{"compound": "gallium aluminum arsenide Ga2AlAs3", "space_group": "No. 119", "method": "HSE06", "calculated band gap [eV]": 1.8}
{"compound": "GaIn3S4Te2", "space_group": "No. 8", "method": "HSE06", "calculated band gap [eV]": 0.4}
{"compound": "HgMg2STe3Zn", "space_group": "No. 8", "method": "r2SCAN", "calculated band gap [eV]": 1.5}
{"compound": "C2FeN2S2", "space_group": "No. 12", "system": "uniaxial strain ε = -0.75% along [100]", "method": "HSE06", "remark": "not the ground state", "calculated band gap [eV]": 2.6, "experiment": "unstrained C2FeN2S2 (C2/m): band gap 3.2 eV (powder, diffuse reflectance)"}
{"compound": "Sr3OS2", "space_group": "P-3m1", "method": "HSE06", "calculated band gap [eV]": 3.5}
{"compound": "YPdAu4", "space_group": "R3m", "method": "r2SCAN-L", "calculated band gap [eV]": 0.0}
{"compound": "sodium silver selenide NaAgSe", "space_group": "No. 216", "method": "B3PW91", "calculated band gap [eV]": 1.4}
{"compound": "RuSeTe", "space_group": "No. 31", "method": "r2SCAN50", "calculated band gap [eV]": 3.6}
{"compound": "Zr2MoPd intermetallic", "space_group": "No. 123", "method": "AM05", "calculated band gap [eV]": 0.0}
{"compound": "ZnZr2Sn intermetallic", "space_group": "No. 139", "method": "r2SCAN", "calculated band gap [eV]": 0.0}
{"compound": "GaGeIO6", "space_group": "No. 149", "system": "in the unit cell of GaPbIO6", "method": "sX-LDA", "calculated band gap [eV]": 2.9}
{"compound": "cadmium zinc sulfide CdZn2S3", "space_group": "No. 9", "system": "pressure: 2 GPa", "method": "HSE06", "calculated band gap [eV]": 2.9}
{"compound": "C2N4NbV5", "space_group": "No. 38", "method": "r2SCAN", "calculated band gap [eV]": 0.0}
{"compound": "erbium iron silicide ErFe2Si2", "space_group": "No. 139", "system": "ε_biax = -1% in the (001) plane", "method": "PBEsol+DMFT", "remark": "4f levels left out", "calculated band gap [eV]": 0.0}
{"compound": "HfSnSe2Te2", "space_group": "P-3m1", "system": "-3.6% uniaxial strain along [0001], other dimensions held", "method": "r2SCAN+D3(BJ)", "calculated band gap [eV]": 0.0}
{"compound": "GeO8SnTi2", "space_group": "No. 65", "method": "PBEsol", "calculated band gap [eV]": 1.5}